* YGG (Y3Ga5O12), at the r2SCAN geometry: an optimally tuned hybrid with spin-orbit coupling calculated direct gap Eg^dir 6.24 eV [experiment: optical gap = 5.5 eV (295 K, absorption onset)]
* B1 NaBr: vdW-DF3-opt2 elastic constant C33 49.7 GPa, elastic constant C44 10.2 GPa, elastic constant C66 10.2 GPa [experiment: C44 = 10.7 GPa (4.2 K)]
* Tl6SeI4 (No. 128): B3LYP (remark: it relaxed far from the starting structure) lattice parameter a 10.059 Å, lattice parameter c 10.342 Å [experiment: a = 9.18, c = 9.68 Å]
* trirutile MgTa2O6: r2SCAN meta-GGA calculated direct gap Eg^dir 3.44 eV [experiment: optical gap = 4.28 eV (at an unstated temperature, from the absorption edge in transmission, on a single crystal)]
* Ba2ZnWO6 (Fm-3m): HSEsol calculated Eg 4.54 eV
* gamma′-Ni3Al (No. 221): r2SCAN meta-GGA lattice parameter a 3.524 Å [experiment: a = 3.589 Å (L1_2, 298 K)]
* corundum-type Ti2O3: rVV10 speed of sound for longitudinal waves 8.57 km/s, shear-wave speed 4.36 km/s, θD 661 K [experiment: longitudinal speed of sound = 8.523 km/s (α-Al2O3 type, 300 K, Hill average of single-crystal constants, ultrasonic pulse), transverse speed of sound = 4.529 km/s (α-Al2O3 type, 300 K, Hill average of single-crystal constants, ultrasonic pulse), Debye temperature = 674 K (calorimetric, specific heat)]
* Lu5Ge3 (No. 193): MACE-MPA-0 (a learned potential that was trained on PBE), at its own relaxed structure and not DFT's volume 23.5 Å³/atom
* hP12-WB2: optB86b-vdW E_form -0.33 eV/atom
* rock-salt KBr (Fm-3m): r2SCAN meta-GGA rigidity modulus μ of the isotropic aggregate 8.68 GPa, elastic constant C11 38.8 GPa, elastic constant C33 38.8 GPa [experiment: shear modulus = 7.86 GPa (NaCl structure, polycrystal, 298 K, Voigt-Reuss-Hill average of single-crystal constants, from single-crystal elastic constants), C11 = 34.68 GPa (NaCl type, single crystal, 298 K, adiabatic)]
* TmPO4 (No. 141): DFT (PBE) E_form -3.04 eV/atom [experiment: formation enthalpy = -1965 kJ/mol, or -3.394 eV/atom (powder, 298.15 K, oxide-melt solution calorimetry)]
* LaFe4Sb12 (No. 204): BEEF-vdW net spin moment 0.06 Bohr magnetons per atom
* InSb: HSEsol rigidity modulus μ of the isotropic aggregate 25.5 GPa, E (polycrystalline average) 65.1 GPa, polycrystalline Poisson's ratio ν 0.279, elastic constant C11 71.4 GPa, elastic constant C12 37.8 GPa, elastic constant C13 37.8 GPa [experiment: shear modulus = 24.2 GPa (zincblende, isotropic polycrystal average), Young's modulus = 61.9 GPa (zincblende, isotropic polycrystal average), Poisson's ratio = 0.298 (isotropic average of measured elastic constants), C11 = 66.7 GPa (300 K), C12 = 36.7 GPa (zincblende, 298 K)]
* hexagonal Mn3Ge (P63/mmc): HSE06+D3 spin magnetic moment μS on the manganese atom 4.21 μ_B [experiment: ordered moment = 2.2 μB (for Mn, give or take 0.1, at 10 K, by polarised neutron diffraction, on a single crystal)]
* ZnCo2O4 (Fd-3m): rev-vdW-DF2 (remark: without LO-TO splitting) maximum zone-center phonon frequency (no LO-TO splitting) 696 cm-1 [experiment: ZnCo2O4 (spinel, Fd-3m): highest zone-centre phonon = 686.31 cm⁻¹ (A1g, highest Raman mode, cation-disordered electrodeposited film, Raman spectroscopy)]
* rutile-type IrO2: SCAN lattice parameter a 4.479 Å, lattice parameter c 3.156 Å [experiment: a = 4.49, c = 3.14 Å (rutile)]
* GdCd4O(BO3)3 (No. 8): HSEsol spin magnetic moment μS on the gadolinium atom 6.84 μ_B
* CeCoIn5 (No. 123): rVV10 E_form -0.23 eV/atom
* spinel HgCr2Se4: r2SCAN+D3 (remark: D3 may have made this false) calculated Eg 0.00 eV [experiment: optical gap = 0.84 eV (spinel, 298 K)]
* NaCeP2Se6 (P21/c): r2SCAN meta-GGA volume 26.0 Å³/atom [experiment: volume = 25.52 Å³/atom (293 K, diffraction)]
* cubic Na2MoO4: HSE06 hybrid DFT calculated direct gap Eg^dir 6.16 eV [experiment: optical gap = 4.57 eV (absorption edge from [F(R)hv]^2 plot, UV-Vis diffuse reflectance)]
* wolframite-type MgWO4 (P2/c): revPBE (remark: of the electrons alone, at long wavelengths) refr. index 2.07, refractive index anisotropy (Δn) 0.227 [experiment: refractive index = 2.0478 (at 633 nm, middle principal value, prism coupler)]
* Mg2Si (No. 225): revPBE+D3 (remark: of the electrons alone, at long wavelengths) refr. index 3.78, refractive index anisotropy (Δn) 0.000 [experiment: refractive index = 4 (at 550 nm, approximate value)]
* CsAg5Te3 (No. 136): DFT (PBE) E_form -0.30 eV/atom